* NbWSe4 in P-6m2, #187: rVV10 mean atomic volume 22.1 Å3/atom
* TiTaMo6 in P4/mmm, +1% uniaxial strain along [100]: EAM (force field) mean atomic volume 16.1 Å3/atom
* face-centered cubic Ir: PET-OMat-S (machine-learned potential) mean atomic volume 14.5 Å3/atom [experiment: volume = 14.15 Å³/atom (diffraction)]
* PbSn in R-3m, #166: DFT-PBEsol mean atomic volume 28.1 Å3/atom
* Sc2InGaAl2N6 in P1, #1: hybrid DFT (HSE06) (remark: doubtful: it includes the strain energy of another functional's geometry) relative energy vs. the C2 ordering with 71% heteroatomic pairs -1.800 meV atom⁻¹
* Ge5Si9 in R3m, #160, -3% biaxial strain in the (0001) plane: DFT-PBEsol lattice strain perpendicular to the (0001) planes 1.420 %
* zircon-type HfSiO4, +1.5% shear strain between [110] and [001]: DFT-PBEsol lowest zone-center optical phonon frequency (negative if imaginary) 134.7 cm^-1, direction-averaged optical dielectric constant 3.970, long-wavelength refractive index n_∞ averaged over polarisation directions 1.992 [experiment: unstrained HfSiO4 (phase not stated): electronic permittivity = 3.8]
* Ga5AlNAs5 in Pm, #6: PET-OMat-S (machine-learned potential) mean atomic volume 21.1 Å3/atom
* CSiO4 in I41md, #109, +2.4% uniaxial strain along [110]: PBEsol+D3 computed lowest direct band-gap energy E_dir 4.743 eV
* Mg3HgO4 in Cmmm, #65, -2.25% biaxial strain in the (100) plane: DFT-PBE computed lowest direct band-gap energy E_dir 1.142 eV
* Ag3CuI4 in P-43m, +1.6% biaxial strain in the (110) plane: PBE+D3(BJ) computed VBM–CBM gap 1.05 eV
* HfSnGe2O8 in I-4, #82: SevenNet-l3i5 (machine-learned potential) lowest zone-center optical phonon frequency (negative if imaginary) 109.4 cm^-1
* WMoCo6 in P-6m2, #187, +5.4% shear strain between [1-100] and [0001]: DFT-PBEsol DOS within ~0.2 eV of E_F 0.808 states/eV per atom, spin polarization near E_F -5.57 %, maximum atom-resolved spin moment 0.299 μB, energy relative to the unstrained structure 13.40 meV atom⁻¹, τ 7.013 GPa
* ScInN2 in C2/m, #12, +0.5% biaxial strain in the (001) plane: DFT-PBEsol longest Sc–X distance (X = first-shell neighbor) 2.288 angstrom, lattice strain perpendicular to the (001) planes -0.388 %
* Ti3Sn in Pm-3m, #221: DFT-PBEsol B_0 125 GPa
* Ba2HfPbO6 in P4/mmm, #123: DFT-PBE C33 239.1 GPa, C44 70.76 GPa
* L10 NiFe in P4/mmm, #123: DFT-PBEsol B_0 204 GPa
* HfTi3O8 in C2/m, +0.8% uniaxial strain along [001]: HSE06+D3(BJ)-ATM computed lowest direct band-gap energy E_dir 3.456 eV
* Bi2GaTlO6 in P-6m2: PW91 computed lowest direct band-gap energy E_dir 1.957 eV
* InCd3 in Pm-3m: PET-OMat-S (machine-learned potential) E_f 0.02 eV atom⁻¹
* MnCrO4, sheet, on the lattice of FeCrO4: DFT-PBEsol DOS within ~0.2 eV of E_F 0.445 states/eV per atom, spin polarization near E_F 99.99 %
* Fe2CoNiB2 in Fmm2, #42, +2.25% biaxial strain in the (001) plane, other dimensions held: DFT (LDA) (remark: doubtful) DOS within ~0.2 eV of E_F 1.074 states/eV per atom, energy relative to the unstrained structure 13.06 meV atom⁻¹
* AsP, sheet: PBE+D3 CBM depth below vacuum 3.90 eV
* MoSbI in P-6m2, #187, at 1.5 GPa: SCAN computed VBM–CBM gap 0.00 eV
* CrMnP2 in P-3m1: revPBE (remark: doubtful: it includes the strain energy of another functional's geometry) E_f -0.45 eV atom⁻¹
* La2Mn2SnO9 in C2/m: PBE+U mean atomic volume 13.2 Å3/atom
* MnFe2Co9 in P4/mmm, #123: MEAM (force field) mean atomic volume 11.3 Å3/atom
* BaSrNb2O6 in Fm-3m, #225, +1.5% biaxial strain in the (001) plane: DFT (r2SCAN) computed VBM–CBM gap 0.00 eV
* BaAl2SnO6 in I-42m: DFT (r2SCAN) hole effective mass (harmonic mean over directions) 1.149 m_e
* Al2PSb in R3m, #160, +3.6% shear strain between [1-100] and [11-20]: DFT-PBE lowest zone-center optical phonon frequency (negative if imaginary) 72.18 cm^-1
* W3S4Se2, sheet: SCAN hole effective mass (harmonic mean over directions) 0.408 m_e
* PbFCl-type BaFI: optB88-vdW (remark: without LO-TO splitting) highest-frequency Γ mode without LO–TO splitting 251 cm^-1